Computed values

Calculations on tetragonal rubidium hexaiodotellurate with r²SCAN yield a calculated E_g of 1.74 eV. Experimentally, Rb2TeI6 (P4/mnc) has an optical gap of 1.43 eV (optical).
With vdW-DF-cx, we obtain for KCaBiI6 in R3, rhombohedral an average volume per atom of 44.5 Å3/atom.
Calculations on Pt2MnAl in I4/mmm with r²SCAN yield a D_calc of 13.51 g/cm³, a cohesive energy of the solid of 5.45 eV per atom and a N(E_F) of 0.257 per eV per atom.
Calculations on NaCaPt2P2 in Pmc21, orthorhombic with r²SCAN yield an E_form of -0.99 eV per atom.